First-principles data

We ran r2SCAN on orthorhombic Ag2Al (Cmmm, orthorhombic) (uniaxial strain ε = -1% along [010]) and found that its calculated band-gap energy is 0.00 eV. When orthorhombic PbSnTe2 (Amm2, orthorhombic) is calculated with optB86b-vdW, the calculated band-gap energy is 0.20 eV. When Lu2In2SeS5 (Cm) is calculated with r²SCAN+D3(BJ), the calculated band-gap energy is 1.12 eV. When monoclinic MnPd4Pt (C2/m, monoclinic) (biaxial ε_∥ = +3%, (001) plane) is calculated with HSE06, the calculated band-gap energy is 0.00 eV. We ran HSE12 on cubic TiBi (P2_13, cubic) and found that its calculated band-gap energy is 0.00 eV. When α-krypton(II) fluoride (at a pressure of 1.5 GPa) is calculated with DD-RSH-CAM, the calculated band-gap energy is 8.51 eV. When tetragonal CsAgBr2 (P4/nmm, tetragonal) is calculated with HSE06, the calculated band-gap energy is 3.01 eV. We ran HSE06 on monoclinic Al2Ge2TeSe (P2/m, monoclinic) (in the Al2Si2TeSe lattice) and found that its calculated band-gap energy is 1.43 eV. We ran evGW0@r²SCAN on tetragonal CoNb2O6 (cobalt(II) niobate) (P4_2/mnm, tetragonal) and found that its calculated band-gap energy is 2.35 eV. When orthorhombic barium metasilicate (biaxial ε_∥ = -1.2%, (100) plane) is calculated with HSE06, the calculated band-gap energy is 6.38 eV. We ran HSE06+D3 on monoclinic KTaI6 (C2/m, monoclinic) and found that its calculated band-gap energy is 1.78 eV. When unstrained AuIn2 (Fm-3m) is measured, the band gap is 0 eV (a metal, no gap). We ran PBEsol on cubic AuIn2 (Fm-3m, cubic) (sheared by +3.6% between the [001] and [110] axes) and found that its calculated band-gap energy is 0.00 eV. We ran TM on rhombohedral TaMo2N3 (R32, rhombohedral) and found that its calculated band-gap energy is 0.00 eV. We ran HSE06 on tetragonal RhCo4Ga5 (P4/mmm, tetragonal) (uniaxial strain ε = -1% along [001]) and found that its calculated band-gap energy is 0.00 eV. When ZrNb2WC4 (R3m) is calculated with HSE06, the calculated band-gap energy is 0.00 eV. We ran HLE17 on CSe2 (Pnma) (at 4 GPa) and found that its calculated band-gap energy is 1.74 eV. We ran HISS on LuNi4Ga2Al (R-3m) and found that its calculated band-gap energy is 0.00 eV. When monoclinic Cd6S2SeTe3 (Cm, monoclinic) (biaxial ε_∥ = +2%, (001) plane) is calculated with evGW0@r²SCAN, the calculated band-gap energy is 1.17 eV. We ran evGW@r²SCAN on monoclinic Cd4SnSiO8 (P2/m, monoclinic) and found that its calculated band-gap energy is 2.30 eV. When hexagonal IrGa2Al6 (P-62m, hexagonal) is calculated with PBEsol, the calculated band-gap energy is 0.00 eV. We ran r²SCAN50 on C24H20Si (P-421c) (+1% biaxial strain in the (110) plane) and found that its calculated band-gap energy is 7.55 eV. When monoclinic TiMnO4 (P2_1/c, monoclinic) (+2% biaxial strain in (001), no Poisson relaxation) is calculated with HSE06, the calculated band-gap energy is 1.92 eV. We ran LAK on monoclinic ordered Sn0.5Si3.5C (Cm, monoclinic) and found that its calculated band-gap energy is 0.17 eV. We ran HSE06 on rhombohedral CdSn3Se4 (R-3m, rhombohedral) (R3m chemical order, 12% hetero-pairs) and found that its calculated band-gap energy is 0.00 eV. When rhombohedral Ga5N2PBi2 (R3m, rhombohedral) is calculated with HSE06, the calculated band-gap energy is 0.00 eV. When rhombohedral C4Cl3CoO4Ge (R3, rhombohedral) is calculated with rVV10, the calculated band-gap energy is 2.50 eV. We ran LDA on rhombohedral PbSi2C2 (R3m, rhombohedral) and found that its calculated band-gap energy is 0.00 eV. We ran DSH on β-tetrathiafulvalene (C6H4S4) (at a pressure of 4.5 GPa) and found that its calculated band-gap energy is 2.81 eV. We ran BEEF-vdW on trigonal RuMo4Ni (P3m1, trigonal) and found that its calculated band-gap energy is 0.00 eV. When hexagonal CsRbNaAs (P6_3mc, hexagonal) is calculated with r2SCAN, the calculated band-gap energy is 0.59 eV. When cubic AuSnSb (P2_13, cubic) is calculated with HSE06, the calculated band-gap energy is 0.00 eV. Experiment gives unstrained LuVO4 (I41/amd) a band gap of 3.8 eV (single crystal). When zircon lutetium vanadate (+3% biaxial strain in (001), no Poisson relaxation) is calculated with r2SCAN, the calculated band-gap energy is 3.28 eV.